{"formula": "wurtzite magnesium telluride", "xc": "PET-MAD-S 1.6 (machine-learned potential)", "V/N [A^3/atom]": 33.8, "experiment": "volume 32.42 Å³/atom (diffraction)"}
{"formula": "strontium", "sg": "Im-3m", "xc": "DFT (r2SCAN)", "electronic density of states near the Fermi level (within about 0.4 eV) [states/eV per atom]": 1.359, "single-crystal elastic constant C11 [GPa]": 10.46, "single-crystal elastic constant C12 [GPa]": 10.54, "single-crystal elastic constant C44 [GPa]": 10.56}
{"formula": "Hf2ZrTiO8", "sg": "P-42m", "xc": "PET-OMAD-S (machine-learned potential)", "remark": "doubtful: the cell and its end members may not have kept one structure", "alloy formation enthalpy from the Pban parent compounds HfZrO4 and HfTiO4 [meV/atom]": -10.20}
{"formula": "Ga3Sb2P", "sg": "Imm2", "case": "(010) facet, 6.2 Å slab", "xc": "DFT (PBEsol)", "γ_surf [J m-2]": 0.64}